Calculated properties

HSE06 predicts that a Mn-on-Cu substitution (4-fold site) in alpha-copper(II) orthovanadate (#2) (1 in 6) has a calculated largest eigenvalue gap in the neighborhood of the Fermi level of 2.339 eV, a calculated E_gap (HOMO-LUMO) of 0.000 eV, a net spin magnetization integrated over the cell of 8 μ_B and a maximum local spin moment of 3.764 μ_B. Experiment gives undoped Cu3V2O8 (P-1) a band gap of 2.18 eV (powder, diffuse reflectance).
r²SCAN0 gives Pb4S3Te (Cmmm) a calculated largest eigenvalue gap in the neighborhood of the Fermi level of 1.341 eV and a calculated E_gap (HOMO-LUMO) of 1.341 eV.
PBEsol gives trigonal Mg3Cd3Se4Te2 (#156) a calculated largest eigenvalue gap in the neighborhood of the Fermi level of 0.526 eV and a calculated E_gap (HOMO-LUMO) of 0.526 eV.
HSE06 predicts that a Mo-on-Sr substitution in tetragonal STO (1 in 8) (remark: doubtful) has a calculated largest eigenvalue gap in the neighborhood of the Fermi level of 1.688 eV. As measured, undoped SrTiO3 (perovskite, I4/mcm) has a band gap of 3.26 eV (single crystal, 3 K, optical absorption).
r²SCAN+D3(BJ) predicts that Cu substituting for Sn in 4H-SnS2 (P63mc) (1 in 8) has a calculated largest eigenvalue gap in the neighborhood of the Fermi level of 0.559 eV and a calculated E_gap (HOMO-LUMO) of 0.000 eV. When undoped SnS2 (4-layer polytype, P63mc) is measured, the band gap is 2.22 eV (optical absorption).
DD-r²SCANH gives Sn substituting for As (site 2 of 2) in In7P3As4 (R3) (1 in 8) a calculated largest eigenvalue gap in the neighborhood of the Fermi level of 0.229 eV, a net spin magnetization integrated over the cell of 1 μ_B and a maximum local spin moment of 0.122 μ_B.
RS-DDH gives a S-on-Br substitution in tetragonal Sr2H2BrI (#99) (1 in 4) a calculated largest eigenvalue gap in the neighborhood of the Fermi level of 2.682 eV, a calculated E_gap (HOMO-LUMO) of 2.145 eV, a net spin magnetization integrated over the cell of 1 μ_B and a maximum local spin moment of 0.482 μ_B.
PBE0 predicts that zinc-blende magnesium selenide (#216) has a calculated largest eigenvalue gap in the neighborhood of the Fermi level of 4.360 eV and a calculated E_gap (HOMO-LUMO) of 4.360 eV. Measurements on MgSe (F-43m) find a band gap of 4.0 eV (zincblende).
HSE06 gives Sr substituting for Lu in LuCuO2 (P63/mmc) (1 in 8) (remark: doubtful: a hybrid seldom loses a moment, so this one has probably kept a false state from its start) a calculated largest eigenvalue gap in the neighborhood of the Fermi level of 3.462 eV, a calculated E_gap (HOMO-LUMO) of 0.000 eV, a net spin magnetization integrated over the cell of 0.000 μ_B and a maximum local spin moment of 0.000 μ_B.
HSE06 predicts that Ga substituting for Al (site 1 of 4) in In2Al4As3Sb3 (Cm) (12.5% Ga) has a calculated largest eigenvalue gap in the neighborhood of the Fermi level of 0.957 eV and a calculated E_gap (HOMO-LUMO) of 0.957 eV.
EV93 gives a neutral S-site vacancy in monoclinic Cd2Zn3STe4 (#8) (40-atom cell) a calculated largest eigenvalue gap in the neighborhood of the Fermi level of 1.413 eV and a calculated E_gap (HOMO-LUMO) of 1.413 eV.
LC-ωPBE gives a neutral Rb-on-K antisite in tetragonal RbKCd2As2 (#99) (24-atom cell) a calculated largest eigenvalue gap in the neighborhood of the Fermi level of 4.893 eV and a calculated E_gap (HOMO-LUMO) of 4.893 eV.
HSE06 predicts that MnVP2O8F2 (P-1) has a calculated largest eigenvalue gap in the neighborhood of the Fermi level of 2.235 eV, a calculated E_gap (HOMO-LUMO) of 2.235 eV and a maximum local spin moment of 3.496 μ_B.
HSE06 predicts that a Ba-on-La substitution in tetragonal LaGe2TaO8 (#82) (1 in 4) (remark: doubtful: the run may have ended in a false, metastable or unconverged electronic or spin state) has a calculated largest eigenvalue gap in the neighborhood of the Fermi level of 3.222 eV and a calculated E_gap (HOMO-LUMO) of 0.000 eV.
HSE06 gives rhombohedral TlCu2BiCl6 (#148) a calculated largest eigenvalue gap in the neighborhood of the Fermi level of 3.379 eV and a calculated E_gap (HOMO-LUMO) of 3.379 eV.
HSE06 gives an Ag-on-W substitution in orthorhombic Ba2WO5 (#62) (1 in 4) a calculated largest eigenvalue gap in the neighborhood of the Fermi level of 1.927 eV, a calculated E_gap (HOMO-LUMO) of 0.475 eV, a net spin magnetization integrated over the cell of 1 μ_B and a maximum local spin moment of 0.836 μ_B. In the lab, undoped Ba2WO5 (Pnma) shows a band gap of 3.9 eV (powder, UV-vis diffuse reflectance).
r²SCAN+rVV10 predicts that an O-on-F substitution (next to 1 Fe and 2 Mg) in monoclinic MgFeF4 (#15) (1 in 16) has a calculated largest eigenvalue gap in the neighborhood of the Fermi level of 1.698 eV and a calculated E_gap (HOMO-LUMO) of 0.044 eV.
SCAN gives an Au-on-In substitution in delafossite silver indium oxide (1 in 7) a calculated largest eigenvalue gap in the neighborhood of the Fermi level of 0.374 eV and a calculated E_gap (HOMO-LUMO) of 0.374 eV. In experiments on undoped AgInO2 (R-3m), the band gap is 2.0 eV.
GW (G0W0 from r²SCAN) gives a Sc-on-In substitution in orthorhombic InAl3N4 (#65) (1 in 4) a calculated largest eigenvalue gap in the neighborhood of the Fermi level of 4.571 eV and a calculated E_gap (HOMO-LUMO) of 4.571 eV.
evGW0@r²SCAN gives a S-on-O substitution (site 1 of 9) in breyite (calcium metasilicate) (#2) (1 in 36) a calculated largest eigenvalue gap in the neighborhood of the Fermi level of 7.040 eV and a calculated E_gap (HOMO-LUMO) of 7.040 eV.
HSE06 predicts that a neutral Ga-site vacancy (site 3 of 3) in rhombohedral Ga3Al5Sb8 (#160) (48-atom cell) has a calculated largest eigenvalue gap in the neighborhood of the Fermi level of 0.244 eV and a calculated E_gap (HOMO-LUMO) of 0.000 eV.
HSE06 predicts that a neutral O-site vacancy (site 2 of 3) in triclinic BaSnNb2O8 (#2) (36-atom cell) has a calculated largest eigenvalue gap in the neighborhood of the Fermi level of 3.438 eV and a calculated E_gap (HOMO-LUMO) of 2.219 eV.
HSE06 gives a neutral Te-site vacancy in tetragonal Tl2ZnSiTe4 (#121) (32-atom cell) a calculated largest eigenvalue gap in the neighborhood of the Fermi level of 0.953 eV and a calculated E_gap (HOMO-LUMO) of 0.953 eV.
GW (G0W0 from PBEsol) predicts that a neutral S interstitial in CdZn2S3 (R3m) (24-atom cell) has a calculated largest eigenvalue gap in the neighborhood of the Fermi level of 2.101 eV and a calculated E_gap (HOMO-LUMO) of 2.101 eV.
ωB97X predicts that a neutral Pb-site vacancy (site 2 of 3) in trigonal Pb6S5Te (#164) (36-atom cell) (remark: doubtful: a hybrid seldom loses a moment, so this one has probably kept a false state from its start) has a calculated largest eigenvalue gap in the neighborhood of the Fermi level of 2.178 eV, a calculated E_gap (HOMO-LUMO) of 2.178 eV, a net spin magnetization integrated over the cell of 0.000 μ_B and a maximum local spin moment of 0.000 μ_B.
PBEsol predicts that reidite (ZrSiO4) (I41/a) has a calculated largest eigenvalue gap in the neighborhood of the Fermi level of 4.255 eV and a calculated E_gap (HOMO-LUMO) of 4.255 eV. Experimentally, ZrSiO4 (phase not stated) has a band gap of 6.5 eV (approximate).
HSE06 gives a Pd-on-Al substitution in chalcopyrite copper aluminum diselenide (#122) (1 in 10) a calculated largest eigenvalue gap in the neighborhood of the Fermi level of 1.252 eV. In experiments on undoped CuAlSe2 (chalcopyrite, I-42d), the band gap is 2.7 eV (298 K).
r²SCAN gives tetragonal CsMg4PAs2 (#123) a calculated largest eigenvalue gap in the neighborhood of the Fermi level of 1.710 eV and a calculated E_gap (HOMO-LUMO) of 1.710 eV.
HSE06 predicts that a neutral Rb interstitial in RbAlS2 (Ama2) (48-atom cell) has a calculated largest eigenvalue gap in the neighborhood of the Fermi level of 4.134 eV and a calculated E_gap (HOMO-LUMO) of 0.000 eV.
HSE06 gives tetragonal Ag2GaBSe4 (#82) a calculated largest eigenvalue gap in the neighborhood of the Fermi level of 1.952 eV and a calculated E_gap (HOMO-LUMO) of 1.952 eV.
HSE06 gives a neutral K-site vacancy (14-fold site) in rhombohedral K3Au3As2 (#166) (32-atom cell) a calculated largest eigenvalue gap in the neighborhood of the Fermi level of 1.576 eV and a calculated E_gap (HOMO-LUMO) of 0.000 eV.
HSE06 gives a Ge-on-Zn substitution in cubic zinc peroxide (1 in 8) a calculated largest eigenvalue gap in the neighborhood of the Fermi level of 3.455 eV and a calculated E_gap (HOMO-LUMO) of 3.455 eV. In the lab, ZnO2 (Pa-3) shows a band gap of 4.5 eV (nanostructure, optical measurement).